[r2SCAN+D3(BJ)] PuI3 in Cmcm, sheet, 1 layer: ΔE_f = -1.6 eV/atom
[SCAN] SrAg2SiTe3Se in P1 (remark: doubtful: it includes the strain energy of another functional's geometry): ΔE_f = -0.6 eV/atom
[PET-OMAD-S (machine-learned potential)] Cu5Zn6 in No. 71: ΔE_f = -0.1 eV/atom
[r²SCAN] Ta2Ti3NbMo10 in No. 38: ΔE_f = -0.1 eV/atom
[GGA-PBEsol] YGe in No. 141: ΔE_f = -0.9 eV/atom
[GGA-PBEsol] Rb2NbO3F in I4mm: ΔE_f = -2.6 eV/atom
[PET-OMat-S (machine-learned potential)] Mg5AgIn4 in No. 123: ΔE_f = -0.1 eV/atom
[r²SCAN] Ba2N2Cl in No. 15: ΔE_f = -1.5 eV/atom
[PET-OMat-S (machine-learned potential)] Ba4Pd8As4BiSb3 in No. 38: ΔE_f = -0.7 eV/atom
[LDA] monoclinic Cu2GeS3 in Cc (remark: doubtful: it includes the strain energy of another functional's geometry): ΔE_f = -0.4 eV/atom; vs measured: formation enthalpy -214 kJ/mol (by electromotive force measurements)
[HSE06] BaSrAg6In in No. 156: ΔE_f = -0.2 eV/atom
[r²SCAN] Rh3Ru5 in No. 10: ΔE_f = 0.1 eV/atom
[rMS-RPBEl] SrAuAg in No. 187 (remark: doubtful: it includes the strain energy of another functional's geometry): ΔE_f = -0.5 eV/atom
[r²SCAN] HfZrMoSi2 in Cmmm: ΔE_f = -0.8 eV/atom
[PET-OMat-S (machine-learned potential)] Co5PtNi2 in No. 8: ΔE_f = 0.0 eV/atom
[MACE-MPA-0 (machine-learned potential)] Au2SeSO8 in P-4: ΔE_f = -0.7 eV/atom
[HSE06] MgCdTeSe in No. 9: ΔE_f = -0.9 eV/atom
[HSE06] LaRhNiSnSb in No. 129 (remark: doubtful: it includes the strain energy of another functional's geometry): ΔE_f = -0.9 eV/atom
[r2SCAN+SOC] MgHfZn in No. 129 (remark: doubtful: it includes the strain energy of another functional's geometry): ΔE_f = -0.1 eV/atom
[HSE06] Zr2ScIr6Co3 in No. 12 (remark: doubtful: it relaxed to a cell whose proportions differ from the given one's by over 8%): ΔE_f = -0.7 eV/atom
[r²SCAN] Pt5Ga3 in No. 55: ΔE_f = -0.6 eV/atom
[LDA] MnRhCl6 in No. 5 (remark: doubtful: it includes the strain energy of another functional's geometry): ΔE_f = -0.9 eV/atom
[rev-vdW-DF2] Sc2BiS in No. 166 (remark: doubtful: it includes the strain energy of another functional's geometry): ΔE_f = -1.3 eV/atom
[BEEF-vdW] Pt3Si in No. 62 (remark: doubtful: it includes the strain energy of another functional's geometry): ΔE_f = -0.5 eV/atom; vs measured: Pt3Si (phase not stated): formation enthalpy -0.5464 eV/atom
[PET-OMat-S (machine-learned potential)] Zr6NiGe2 in No. 189: ΔE_f = -0.6 eV/atom
[AM05] RbLi2AsCl6 in No. 148 (remark: doubtful: it includes the strain energy of another functional's geometry): ΔE_f = -1.4 eV/atom
[HSE06] BaTeS3 in No. 62: ΔE_f = -1.0 eV/atom
[r2SCAN+D3(BJ)] KTiS2 in No. 160: ΔE_f = -1.7 eV/atom
[r2SCAN+rVV10] W2CoRuCu3Ni in No. 12: ΔE_f = 0.3 eV/atom
[PET-OMAD-S+D3(BJ) (machine-learned potential)] Ag4Cd2SiGeS8 in Pm: ΔE_f = -0.5 eV/atom
[HSE06] PdAg4Zn5 in P4/mmm (remark: doubtful: it includes the strain energy of another functional's geometry): ΔE_f = -0.2 eV/atom
[GGA-PBEsol] Ag2Co6CuIrAl6 in I4mm: ΔE_f = -0.1 eV/atom